DFT results

formula, symmetry, system, functional, remark, result, experimental value
tetragonal Cu2GaBS4, "I-4, #82", uniaxial strain ε = +4.5% along [100], LC-ωPBE, -, lowest zone-center optical phonon frequency (negative if imaginary) 84.31 cm^-1, -
tetragonal In2SiO, "I-42d, #122", -, DFT (PBEsol), -, E_form -0.4 eV per atom, -
antifluorite lithium telluride, -, -, HSE06 hybrid DFT, -, average volume per atom 23 Å³ per atom, volume 22.93 Å³/atom (diffraction)
orthorhombic germanium ditelluride (GeTe2), "Fdd2, #43", "(001) biaxial strain, ε∥ = +3%, ε⊥ = 0", r2SCAN meta-GGA, -, nearest-neighbor distance averaged over all atoms 2.609 Å; minimum distance from Ge to its nearest neighbors 2.602 Å; longest Ge bond length in the first coordination shell 2.626 Å, -
rhombohedral Mo3PtSe8, "R-3, #148", -, DFT (PBEsol), -, polycrystalline transverse sound velocity 2.768 km/s; θD from the mean sound velocity 343.7 K, -
ZrNbCN, P4/mmm, -, DFT (PBEsol), -, E_form -1.2 eV per atom, -
orthorhombic In3Ga2P3As2, "Imm2, #44", +1% (001) biaxial strain, HISS, -, theoretical bandgap energy 1.6 eV, -
Hf2GePtS8, C2/m, -, GLLB-SC, -, hole effective mass (harmonic mean over directions) 0.738 m₀, -
orthorhombic aluminum monoselenide (AlSe), "Pnnm, #58", -, DFT (PBEsol), -, average volume per atom 26 Å³ per atom, -
CaAgRhH6, F-43m, -, vdW-DF2, -, average volume per atom 10 Å³ per atom, -
tetragonal Rb2CdF2Cl2, "I4/mmm, #139", at a pressure of 4.5 GPa, DFT (PBEsol), -, static relative permittivity 6, -
GeZr4S3Se7, P3m1, -, HSE06+D3(BJ), -, theoretical direct band gap 1.198 eV, -
triclinic Zn3CdSSe2Te, "P1, #1", uniaxial strain ε = +1.6% along [001], r2SCAN meta-GGA, -, static relative permittivity 10, -
MgGeP2O8, C2/m, "+2% uniaxial strain along [001], other dimensions held", DFT (PBEsol), -, strain energy per atom 1.547 meV per atom; stress along the uniaxial loading direction (positive for tension) 2.294 GPa, -
orthorhombic Nb2Pd, "Fmmm, #69", +1% (100) biaxial strain, r2SCAN meta-GGA, -, average volume per atom 17 Å³ per atom, -
tetragonal LaNi2As2, "I4/mmm, #139", -0.75% (001) biaxial strain, HSE06 hybrid DFT, -, DOS near EF (about ±0.2 eV) 0.288 states/eV per atom; strain energy per atom 1.241 meV per atom; half-trace of the in-plane stress tensor (compression negative) -1.488 GPa, -
tetragonal PoAlGaS4, "I-4, #82", -, r2SCAN+D4, -, E_form -0.8 eV per atom, -
orthorhombic LaPdInGa2, "F222, #22", -, HSE06 hybrid DFT, -, theoretical bandgap energy 0.0 eV, -
GeBi2Se4, R3m, -, rVV10, -, E_form -0.3 eV per atom, -
orthorhombic K2V2Br5Cl, "Amm2, #38", keeping the Rb2V2Br5Cl lattice, r2SCAN meta-GGA, -, lowest zone-center optical phonon frequency (negative if imaginary) -32.77 cm^-1, -
cubic WPdNi4, "F-43m, #216", -, PET-OMat-S (machine-learned potential), -, polycrystalline P-wave velocity 5.545 km/s; polycrystalline transverse sound velocity 2.991 km/s; θD from the mean sound velocity 433.4 K, -
Gd3Te2Se, P-3m1, -, HSE06 hybrid DFT, not the ground state, lowest zone-center optical phonon frequency (negative if imaginary) 69.75 cm^-1, -
tetragonal SnGeSeTe, "P4mm, #99", -, DFT (PBEsol), -, E_form -0.3 eV per atom, -
Sc2ZnSiO6, R3, -, LDA+U, -, static relative permittivity 17, -